Calculated properties

## NbCo8 (I4/mmm)
GGA-PBEsol results
mean density of states in a window of roughly ±0.2 eV centred on EF: 1.105 states/eV per atom
spin polarisation near the Fermi level: -64.78 %
largest local spin magnetic moment μ_spin: 1.450 μB

## CrC (Fm-3m)
r²SCAN results
mean density of states in a window of roughly ±0.2 eV centred on EF: 0.464 states/eV per atom
mean Fermi speed: 2.606 10⁵ m/s
spin polarisation near the Fermi level: 75.24 %
largest local spin magnetic moment μ_spin: 2.201 μB

## Al5PAs4 (Imm2)
DFT-LDA results
remark: doubtful: it includes the strain energy of another functional's geometry
formation energy: -0.49 eV per atom

## CaAg2 (P6/mmm)
RPA@r2SCAN results
formation energy: -0.20 eV per atom
measured: CaAg2 (KHg2 type, Imma): formation enthalpy = -72.31 kJ/mol, or -0.2498 eV/atom (solution calorimetry)

## Ga5NAs4 (Imm2)
PET-OMat-S (machine-learned potential) results
Debye characteristic temperature from elastic data: 338.7 K

## Sc4RhCo2Hg (R-3m), (0001) biaxial strain, ε = +2.4%
HSE results
magnetic moment per atom: 0.34 μB per atom

## cobalt sulfarsenide (Pmn21), starting from the P21 structure
r²SCAN results
volume: 14.7 Å³ per atom
measured: CoAsS (Pca21): volume = 14.51 Å³/atom (diffraction)

## cadmium selenide (Fm-3m), under uniaxial strain of +1.5% in the [001] direction, other dimensions fixed
WC results
mean density of states in a window of roughly ±0.2 eV centred on EF: 0.331 states/eV per atom
mean Fermi speed: 4.019 10⁵ m/s

## Ti2CGe MAX phase
vdW-DF-cx results
volume: 13.2 Å³ per atom

## Mg2Hg2ZnTe5 (I-4m2)
GGA-PBEsol results
theoretical minimum direct energy gap: 0.506 eV

## C4H2N2O4 (P21/c)
HSE06+D3(BJ) results
theoretical band gap: 3.83 eV

## HfSnPtTe6 (P3m1)
rev-vdW-DF2 results
mean density of states in a window of roughly ±0.2 eV centred on EF: 0.434 states/eV per atom

## Ag5Al4 (Immm)
r²SCAN results
lattice constant a: 3.880 Å
b lattice parameter: 8.709 Å
lattice parameter c: 8.726 Å
density ρ: 7.289 g/cm3
mean nearest-neighbour distance: 2.792 Å
minimum first-shell distance around Al: 2.789 Å

## Y2Mn3RuSi4 (P-4m2)
r²SCAN results
magnetic moment per atom: 0.72 μB per atom

## hafnium diselenide (R-3m)
HSE06+D3 results
C33: 21.26 GPa
C44: 1.87 GPa
Poisson's ratio (Voigt–Reuss–Hill average): 0.266

## EuCo4P3 (P4/mmm), lattice fixed to that of EuCu4P3
GGA-PBEsol results
mean density of states in a window of roughly ±0.2 eV centred on EF: 1.099 states/eV per atom
spin polarisation near the Fermi level: 54.22 %
Hill-averaged shear modulus GH: 53.32 GPa
Hill Young's modulus EH: 127.2 GPa
C11: 185.5 GPa
C12: 21.32 GPa

## ScGa3N2As2 (Cm), P = 3 GPa
OFR2 results
mean density of states in a window of roughly ±0.2 eV centred on EF: 0.077 states/eV per atom

## Li2MgBeN2 (R3m)
GGA-PBEsol results
hole effective mass (harmonic mean over directions): 0.762 m₀

## ScCu4P2 (P42/mnm)
r²SCAN results
lattice constant a: 7.088 Å
lattice parameter c: 3.701 Å
density ρ: 6.449 g/cm3
mean nearest-neighbour distance: 2.346 Å

## Hf4AlC3 (P63/mmc)
r²SCAN results
mean density of states in a window of roughly ±0.4 eV centred on EF: 0.208 states/eV per atom

## Ca8BiSbTe4Br2 (C222)
HSE results
remark: doubtful
conduction-band effective mass: 0.34 m₀

## Nb8Mn (I4/mmm)
MACE-MPA-0 (machine-learned potential) results
remark: without LO-TO splitting
ω_max(Γ): 233 cm-1

## BaW2O6 (P-31m)
GGA-PBEsol results
frequency of the lowest Γ-point optical mode (negative values denote imaginary frequencies): 67.17 cm-1
R(589 nm): 7.388 %
refractive index n (λ = 589 nm): 1.746
extinction coefficient at 589 nm: 0.016
refractive index n (λ = 193 nm): 1.924
extinction coefficient at 193 nm: 0.777

## HfPtO4 (I41md)
MACE-MPA-0 (machine-learned potential) results
compression modulus: 202 GPa